Computed values

Within DFT-PBEsol, RhCs₂F₆ [P3̄m1] is found to have a net magnetic moment μ of 0.11 μ_B/atom.
Within PBEsol+U+D3(BJ), UNCl [P4/nmm] (remark: doubtful: it relaxed to a cell whose proportions differ from the given one's by over 8%) is found to have a net magnetic moment μ of 0.67 μ_B/atom.
CoAgRu6 [P2/m] was studied in DFT-PBEsol, where its net magnetic moment μ equals 0.18 μ_B/atom.
Within PBEsol+SOC, Ti₂O₃ [Ia3̄] (in the unit cell of Mn₂O₃) is found to have a net magnetic moment μ of 0.33 μ_B/atom.
Ni₈CoFe₃ [Cmmm] (+1% (001) biaxial strain) was studied in DFT-PBEsol, where its net magnetic moment μ equals 1.25 μ_B/atom.
NiCoPt₁₀ [P2/m] was studied in DFT-PBEsol (remark: not the ground state), where its net magnetic moment μ equals 0.31 μ_B/atom.
Within DFT-r2SCAN, PbMn₇ [Fm3̄m] is found to have a net magnetic moment μ of 3.51 μ_B/atom.
Within r²SCAN+D3(BJ), C₁₆H₂₄Br₄CuN₂ [C2] (in the unit cell of C₁₆H₂₄Cl₄CuN₂) is found to have a net magnetic moment μ of 0.02 μ_B/atom.
In₂Ni₃Co₃ [R3m] was studied in DFT-r2SCAN, where its net magnetic moment μ equals 0.77 μ_B/atom.
NiRb₃O₂ [P4₂/mnm] was studied in DFT-r2SCAN, where its net magnetic moment μ equals 0.17 μ_B/atom.
Ce₄Ba₃O₉ [R3] was studied in DFT-HSE06, where its net magnetic moment μ equals 0.25 μ_B/atom.
Measurements on GaCo2Fe (Fm-3m) find a saturation moment per atom of 1.26 μB. Within DFT-PBEsol, GaCo₂Fe [P4/mmm] is found to have a net magnetic moment μ of 1.22 μ_B/atom.